Calculated properties

[G0W0@r2SCAN] Tl4Ta2S11 (#2), on the r2SCAN+rVV10 structure: theoretical electronic band gap = 2.44 eV
[hybrid DFT (HSE06)] B2 TiCo (Pm-3m): unit-cell edge length a = 3.019 Å; vs expt.: a = 2.988 Å (cubic)
[revPBE+D3] ZnAs (Pbca): atomic volume = 18.7 Å^3/atom; vs expt.: volume = 19.46 Å³/atom (100 K, diffraction)
[RPBE] PrNi5 (#191): atomic volume = 14.7 Å^3/atom; vs expt.: volume = 14.12 Å³/atom (diffraction)
[hybrid DFT (HSE06)] K3SmGa3B12S12I (#182): heat of formation = -0.91 eV/atom
[optB88-vdW] LiIn (Fd-3m): longitudinal sound velocity = 2.98 km/s, transverse sound velocity vt = 1.27 km/s, Debye temperature TD = 120 K
[DFT (r2SCAN)] wulfenite (lead molybdenum oxide) (remark: of the electrons alone, at long wavelengths): refraction index = 2.22, refractive index anisotropy (Δn) = 0.0887; vs expt.: refractive index = 2.4 (wulfenite, at 589 nm, single value), size of the birefringence = 0.12 (wulfenite, single crystal, at 589 nm)
[DD-RSH-CAM] IrSb3 (Im-3), on the r2SCAN structure (remark: without spin–orbit coupling, which may invert its bands): theoretical electronic band gap = 0.50 eV
[OFR2] MoPt2-type VPt2 (Immm): unit-cell edge length a = 2.714 Å, unit-cell parameter b = 3.776 Å, c-axis length = 8.338 Å; vs expt.: a = 2.724 Å (X-ray powder diffraction, on the paper's own axes)
[DFT (PBE)] orthorhombic iron diselenide: longitudinal sound velocity = 5.85 km/s, transverse sound velocity vt = 3.61 km/s, Debye temperature TD = 462 K; vs expt.: Debye temperature = 366 K (calorimetric, near 0 K, from T^3 law)
[BLYP] CsGdHgSe3 (Cmcm): heat of formation = -1.23 eV/atom
[TASK] Bi2Fe4O9 (Pbam), on the r2SCAN+U structure: theoretical minimum direct band gap = 2.40 eV; vs expt.: Bi2Fe4O9 (Pbam): smallest direct gap = 2.8 eV (film, optical)